First-principles data

CoMo3B3 in Cmcm, No. 63
functional: PBE
E_f: -0.5 eV per atom

Pb5SSeTe3 in I4mm, No. 107, under uniaxial strain of -0.8% in the [001] direction
functional: LDA
strain energy: 0.705 meV atom⁻¹
uniaxial normal stress (compression negative): -1.015 GPa

AlTaO4 in C2/m, -2.25% uniaxial strain along [010]
functional: HSE06@PBE
theoretical band gap: 6.1 eV

rutile TiO2 in P42/mnm, +1% biaxial strain in the (001) plane, other dimensions held
functional: AM05
theoretical band gap: 1.8 eV
expt.: unstrained TiO2 (rutile, P42/mnm): band gap 3.03 eV

NaLaTi2O6 in I-42m, -1.2% biaxial strain in the (100) plane
functional: SevenNet-l3i5+D3(BJ) (machine-learned potential)
strain energy: 3.643 meV atom⁻¹
mean in-plane stress (negative in compression): -4.305 GPa

NaCl-type MgSe, under uniaxial strain of +1.5% in the [110] direction
functional: PBE
static dielectric constant: 21

L10 PtZn in P4/mmm, -1.2% biaxial strain in the (001) plane
functional: PBEsol
density of states within about 0.2 eV of the Fermi energy: 0.225 states/eV per atom
average electron speed at the Fermi level: 11.44 10⁵ m/s
strain energy: 2.326 meV atom⁻¹
mean in-plane stress (negative in compression): -2.329 GPa

ZrHfCN in R3m, No. 160, +3% isotropic strain within the (0001) plane
functional: PBEsol
cell volume per atom: 13 Å³/atom

Cu3Se2 in P4mm
functional: PBE
cell volume per atom: 17 Å³/atom
expt.: Cu3Se2 (P-421m): volume 17.54 Å³/atom (diffraction)

ZnGeN2 in P3m1, No. 156, under uniaxial strain of +2.4% in the [11-20] direction
functional: PBE
wavenumber of the lowest-lying optical phonon at the Brillouin zone centre (negative if imaginary): 118.1 cm⁻¹

Co2MnBiO6 in Cmcm, No. 63
functional: PBE+U
cell volume per atom: 13 Å³/atom

AlCuO2 in P3m1, No. 156
functional: MACE-MPA-0 (machine-learned potential)
cell volume per atom: 12 Å³/atom
expt.: AlCuO2 (R-3m): volume 10.04 Å³/atom (diffraction)

GaAlAs2 in Cm, -1.6% uniaxial strain along [100]
functional: TPSS
remark: doubtful
effective mass of electrons: 0.09 m0

MgAgP in Pnma, +3% biaxial strain in the (001) plane
functional: revPBE+D3
theoretical band gap: 0.0 eV

AlGaSc2O6 in P-6m2, No. 187, at 8 GPa
functional: PBE
theoretical minimum direct energy gap: 3.868 eV

Ge3Si5 in P3m1, No. 156, -1% isotropic strain within the (0001) plane
functional: WC
theoretical minimum direct energy gap: 0.657 eV